Computed values

At the DFT-LDA level, BaPtZnGa (R3m) shows a calculated band gap of 0.00 eV.
At the MACE-MPA-0 (machine-learned potential) level, Fe$_9$In$_2$GeC$_3$ (P-3m1) shows a shear modulus (VRH average) of 99.02 GPa, a Young's modulus (Voigt–Reuss–Hill average) of 257.0 GPa, a largest normal-mode wavenumber at the simulation cell's Brillouin-zone center of 630.2 cm⁻¹, an alloy formation enthalpy from the Pm-3m parent compounds Fe$_3$InC and Fe$_3$GeC of -9.053 meV atom⁻¹, a Poisson's ratio (Hill) of 0.298 and a v$_L$ (polycrystal) of 6.495 km s⁻¹.
At the GGA-PBE level, a sodium thallide(0 0 1) slab (Fd-3m) (17.3 Å thick film) (remark: doubtful) shows a density of states N(E) averaged over approximately E$_F$ ± 0.2 eV of 0.552 states/eV per atom.
According to GGA-PBE, Cd$_4$SeTe$_3$ (P3m1) has a lattice parameter a of 4.612 Å and a length of lattice vector c of 15.09 Å.
According to GGA-PBE, the (001) surface of CoNi2Si6 (Immm) (17.1 Å film) has an E$_{surf}$ of 1.29 J m⁻².
At the SCAN level, BaPbSr$_2$Hf$_4$O$_{12}$ (P4/mmm) (remark: doubtful) shows a direction-averaged hole mass m$_h$ (harmonic mean) of 1.413 m0.
According to r2SCAN+D3(BJ), a two-dimensional (2D) nanosheet of Ti$_4$N$_4$Cl$_3$Br (Fmm2) (layer count 2) (remark: doubtful) has an ionization energy of 6.79 eV.
According to PBE+D3, the neutral Cu vacancy (site 2 of 2) in Cu$_2$InAlSe$_4$ (I-4) (32-atom supercell, referenced to the pure elements) has a formation energy E$_f$ of 0.15 eV.
According to B3LYP, In$_6$AlP$_2$As$_5$ (P1) has a calculated max. energy gap near E$_F$ of 1.293 eV and a calculated ε(lowest unoccupied) − ε(highest occupied) of 1.293 eV.
At the r2SCAN+rVV10 level, a MoRuN$_2$(11-20) slab (P6$_3$/mmc) (7.1 Å thick film) shows a density of states N(E) averaged over approximately E$_F$ ± 0.2 eV of 0.523 states/eV per atom.
At the DFT-LDA level, a GaAlN$_2$(11-20) slab (P3m1) (7.8 Å thick film) shows a mean nearest-neighbour distance of 1.850 Å, a separation of the film's two opposite outermost atomic planes of 6.358 Å and a smallest interatomic separation of 1.770 Å.
According to HSE06@PBE, a sheet of 3R-WS2 (R3m) (2 layers) (remark: doubtful) has an EA of 3.51 eV.
At the r²SCAN level, the neutral N vacancy (next to 5 Sc and 1 Y) in YSc$_4$N$_5$ (C2/m) (supercell size: 30 atoms) shows a mean outward displacement of first-shell atoms from the defect site of 0.083 Å and a largest displacement of a host atom of 0.099 Å.
At the SevenNet-l3i5 (machine-learned potential) level, HfTiNbVO$_8$ (Cm) shows a cell volume per atom of 13.0 A^3/atom.
At the DFT-LDA level, I on the Br site in Cs$_4$Cl$_3$Br (Pmmm) (sublattice concentration 1/4) shows a lattice parameter a of 4.044 Å, a lattice parameter b of 5.732 Å, a length of lattice vector c of 11.40 Å, an average bond length at the dopant site (8 nearest neighbors) of 3.611 Å and a relative variation of the volume per atom of 1.611 %.
According to GGA-PBEsol, a Ba$_2$AgAuBi$_2$(11-20) slab (P-6m2) (5.0 Å thick film) has an EA of 2.39 eV.
According to BLYP, P on the Ge site (next to 3 Ge and 1 Si) in Ge$_2$Si$_3$ (C2/m) (sublattice concentration 1/12) has a calculated max. energy gap near E$_F$ of 0.480 eV and a calculated ε(lowest unoccupied) − ε(highest occupied) of 0.000 eV.
According to GGA-PBE, CsTlClI (P4mm) has a shear modulus (VRH average) of 3.78 GPa, a Young's modulus (Voigt–Reuss–Hill average) of 10.03 GPa, a single-crystal elastic constant C11 of 19.22 GPa, a single-crystal elastic constant C12 of 11.80 GPa and a single-crystal elastic constant C13 of 3.59 GPa.
At the r²SCAN level, W on the Nb site in Ti$_2$TaNbRu$_4$ (R-3m) (sublattice concentration 1/4) shows a lattice parameter a of 4.400 Å, a length of lattice vector c of 21.61 Å, an average bond length at the dopant site (8 nearest neighbors) of 2.715 Å and a relative variation of the volume per atom of -0.346 %.
At the LAK level, a (10-10) film of AlAs (about 14 Å thick, with P for the outermost As) shows an ionization energy of 5.82 eV.
According to r²SCAN, ScAl$_3$O$_6$ (R3) (remark: doubtful: it includes the strain energy of another functional's geometry) has a formation energy per atom of -3.45 eV atom⁻¹.
According to GGA-PBEsol, a thin (001)-oriented layer of tellurium dioxide (ca. 9 Å thick, outermost tellurium exchanged for silicon) has a mean nearest-neighbour distance of 1.724 Å, a distance between the outermost atomic planes of 6.803 Å and a distance from a substituted site to the nearest host atom in the film of 1.612 Å.
According to GGA-PBE, a Ga$_2$AlN$_3$(0 1 0) slab (Imm2) (14.3 Å thick film) has a calculated minimum direct band gap of 2.067 eV. As measured, Ga2AlN3 (alloy, P63mc) has a band gap of 4.09 eV (film, photoluminescence peak).
At the DFT-LDA level, P on the S site in spinel tricobalt tetrasulfide (6.25% P substitution) shows a density of states N(E) averaged over approximately E$_F$ ± 0.4 eV of 0.674 states/eV per atom.